| formula | space group | system | functional | remark | result | experiment |
|---|---|---|---|---|---|---|
| MgZnO2 | P3m1 | +2% biaxial strain in the (0001) plane | PBE0@PBE | - | calculated VBM–CBM gap 4.16 eV | Mg0.5Zn0.5O (alloy): band gap = 4.5 eV (film) |
| NbAs | P-6m2 | - | DFT-r2SCAN | - | C33 352.8 GPa; C44 170.6 GPa | - |
| matlockite-type BaFCl | P4/nmm | +2.4% biaxial strain in the (001) plane | PET-OMat-S (machine-learned potential) | - | total energy per atom referenced to zero strain 4.405 meV per atom; average in-plane stress (tensile positive) 1.147 GPa | - |
| C2Si3O10 | C2 | - | DFT-r2SCAN | - | V/N 15.0 A^3/atom | - |
| KSrCO3F | P-6m2 | -2% biaxial strain in the (0001) plane | DFT-PBE | - | conduction-band effective mass 0.61 mₑ | - |
| Ga3AlPBi3 | Cm | - | DFT (LDA) | doubtful: it includes the strain energy of another functional's geometry | E_form 0.00 eV atom⁻¹ | - |
| CaCu5-type LaNi5 | - | at 8 GPa | vdW-DF | - | V/N 14.2 A^3/atom | LaNi5 (P6/mmm) at ambient pressure: volume = 14.42 Å³/atom (diffraction) |
| Ga3B2As4Sb | R3m | -1% biaxial strain in the (0001) plane | PET-OMAD-S (machine-learned potential) | - | V/N 19.5 A^3/atom | - |